Computed values

Within PET-OMAD-S (machine-learned potential), delta-NbN (on the lattice of HfN) is found to have a vL (polycrystal) of 6.868 km s⁻¹, a vt (polycrystal) of 3.742 km s⁻¹ and a ΘD (elastic) of 552.6 K. Experimentally, unstrained NbN (Fm-3m) has a Debye temperature of 363 K (calorimetric, heat capacity). Experimentally, unstrained NbN (hexagonal epsilon-NbN, P63/mmc) has a longitudinal speed of sound of 8.77 km/s (ceramic, 300 K, ultrasonic interferometry) and a transverse speed of sound of 4.91 km/s (ceramic, 300 K, ultrasonic interferometry).

hcp Co was studied in DFT-PBEsol, where its vL (polycrystal) equals 6.548 km s⁻¹, its vt (polycrystal) equals 3.558 km s⁻¹ and its ΘD (elastic) equals 542.9 K. When it is measured, the longitudinal speed of sound is 5730 m/s (hcp, 293 K), the transverse speed of sound is 3000 m/s and the Debye temperature is 440 K (calorimetric, fit at T near theta/2).

cubic perovskite TiPbO3 was studied in SevenNet-l3i5 (machine-learned potential), where its vL (polycrystal) equals 5.954 km s⁻¹, its vt (polycrystal) equals 3.283 km s⁻¹ and its ΘD (elastic) equals 469.0 K. As measured, TiPbO3 (P4mm) has a Debye temperature of 337 K (polycrystal, calorimetric, specific heat).

RePb2LiO6 (space group Fm-3m, #225) was studied in MACE-MPA-0 (machine-learned potential), where its vL (polycrystal) equals 3.528 km s⁻¹, its vt (polycrystal) equals 1.673 km s⁻¹ and its ΘD (elastic) equals 239.1 K.

Within MACE-MPA-0 (machine-learned potential), LaO (space group Fm-3m, #225) is found to have a vL (polycrystal) of 5.667 km s⁻¹, a vt (polycrystal) of 2.885 km s⁻¹ and a ΘD (elastic) of 377.4 K. When it is measured, the Debye temperature is 305 K (polycrystal, calorimetric, normal-state heat capacity).

Within MACE-MPA-0 (machine-learned potential), Te (space group Pmma, #51) (remark: doubtful) is found to have a vL (polycrystal) of 2.919 km s⁻¹, a vt (polycrystal) of 1.246 km s⁻¹ and a ΘD (elastic) of 131.3 K. Experiment gives Te (P3221) a transverse speed of sound of 1.41 km/s (polycrystal, 98% dense, ultrasonic pulse-echo). Experiment gives Te (hexagonal, P3121) a longitudinal speed of sound of 2610 m/s (293 K). Experiment gives Te (trigonal, P3121) a Debye temperature of 153 K.

Within PET-OMat-S (machine-learned potential), Fe4N (space group Pm-3m) is found to have a vL (polycrystal) of 4.845 km s⁻¹, a vt (polycrystal) of 2.163 km s⁻¹ and a ΘD (elastic) of 328.5 K.

Within PET-OMat-S (machine-learned potential), MnAuSi (space group F-43m, #216) is found to have a vL (polycrystal) of 3.898 km s⁻¹, a vt (polycrystal) of 1.672 km s⁻¹ and a ΘD (elastic) of 214.3 K.

Within DFT-PBEsol, bct Sn (space group I4/mmm, #139) (started as Immm) is found to have a vL (polycrystal) of 3.129 km s⁻¹, a vt (polycrystal) of 1.361 km s⁻¹ and a ΘD (elastic) of 153.9 K. Experimentally, Sn (I41/amd) has a longitudinal speed of sound of 3.3 km/s (isotropic), a transverse speed of sound of 1670 m/s (298 K, rolled) and a Debye temperature of 200 K (low-temperature value).

Within DFT-PBE, PbSiGe2 (space group F-43m) is found to have a vL (polycrystal) of 3.814 km s⁻¹, a vt (polycrystal) of 2.209 km s⁻¹ and a ΘD (elastic) of 242.3 K.

rock-salt NbC (space group Fm-3m) was studied in PET-OMAD-S (machine-learned potential), where its vL (polycrystal) equals 7.492 km s⁻¹, its vt (polycrystal) equals 4.118 km s⁻¹ and its ΘD (elastic) equals 613.9 K. Experiment gives it a Debye temperature of 761 K (calorimetric, per gram-atom basis, average or preferred value, low-temperature heat capacity).

L12 TiAl3 (space group Pm-3m) was studied in MACE-MPA-0 (machine-learned potential), where its vL (polycrystal) equals 7.679 km s⁻¹, its vt (polycrystal) equals 4.392 km s⁻¹ and its ΘD (elastic) equals 582.3 K. In the lab, TiAl3 (I4/mmm) shows a Debye temperature of 681 K (single crystal, 295 K, from elastic constants, ultrasonic velocities).

rock-salt PbSe (space group Fm-3m, #225) was studied in PET-OMat-S (machine-learned potential), where its vL (polycrystal) equals 3.024 km s⁻¹, its vt (polycrystal) equals 1.682 km s⁻¹ and its ΘD (elastic) equals 179.4 K. Experimentally, PbSe (Fm-3m) has a longitudinal speed of sound of 3200 m/s, or 3.2 km/s (300 K, ultrasonic pulse-echo), a transverse speed of sound of 1760 m/s, or 1.76 km/s (NaCl type) and a Debye temperature of 138 K (200 K, calorimetric).

Within PET-MAD-S 1.6 (machine-learned potential), BiRbCs2H6 (space group Fm-3m, #225) is found to have a vL (polycrystal) of 2.649 km s⁻¹, a vt (polycrystal) of 1.533 km s⁻¹ and a ΘD (elastic) of 177.7 K.

rock-salt GaP (space group Fm-3m, #225) was studied in PBE+D4, where its vL (polycrystal) equals 5.443 km s⁻¹, its vt (polycrystal) equals 2.754 km s⁻¹ and its ΘD (elastic) equals 360.5 K. In the lab, GaP (F-43m) shows a longitudinal speed of sound of 6.32 km/s (298 K), a transverse speed of sound of 3.75 km/s and a Debye temperature of 436 K (calorimetric, low-temperature limit).

Within PET-OMat-S (machine-learned potential), FeInO3 (space group Pm-3m, #221) is found to have a vL (polycrystal) of 5.583 km s⁻¹, a vt (polycrystal) of 2.696 km s⁻¹ and a ΘD (elastic) of 398.5 K.

CdCo3O4 (space group Pm-3m) was studied in PET-OMat-S (machine-learned potential) (remark: not the ground state), where its vL (polycrystal) equals 5.870 km s⁻¹, its vt (polycrystal) equals 2.958 km s⁻¹ and its ΘD (elastic) equals 443.3 K.

Within DFT (r2SCAN), SnPbBa2O6 (space group Fm-3m, #225) (remark: doubtful) is found to have a vL (polycrystal) of 5.533 km s⁻¹, a vt (polycrystal) of 3.300 km s⁻¹ and a ΘD (elastic) of 441.6 K.

cubic Laves phase Ir2Ca was studied in PET-OMat-S (machine-learned potential), where its vL (polycrystal) equals 4.381 km s⁻¹, its vt (polycrystal) equals 2.186 km s⁻¹ and its ΘD (elastic) equals 278.0 K.

B1 InN was studied in PW91, where its vL (polycrystal) equals 5.899 km s⁻¹, its vt (polycrystal) equals 3.375 km s⁻¹ and its ΘD (elastic) equals 474.2 K. When InN (wurtzite, P63mc) is measured, the Debye temperature is 660 K (calorimetric, calorimetry).

Within PET-OMAD-S (machine-learned potential), MgAgAs-type SnAuSc is found to have a vL (polycrystal) of 4.096 km s⁻¹, a vt (polycrystal) of 2.191 km s⁻¹ and a ΘD (elastic) of 260.0 K.

AlLa3B (space group Pm-3m, #221) (on the lattice of La3AlC) was studied in PET-OMat-S (machine-learned potential), where its vL (polycrystal) equals 3.757 km s⁻¹, its vt (polycrystal) equals 1.809 km s⁻¹ and its ΘD (elastic) equals 199.1 K.

Within PET-OMat-S (machine-learned potential), L12 Pt3Sn (space group Pm-3m) is found to have a vL (polycrystal) of 3.915 km s⁻¹, a vt (polycrystal) of 1.774 km s⁻¹ and a ΘD (elastic) of 232.8 K.

Within MACE-MPA-0 (machine-learned potential), In3Li (space group Pm-3m, #221) is found to have a vL (polycrystal) of 2.898 km s⁻¹, a vt (polycrystal) of 1.382 km s⁻¹ and a ΘD (elastic) of 160.8 K.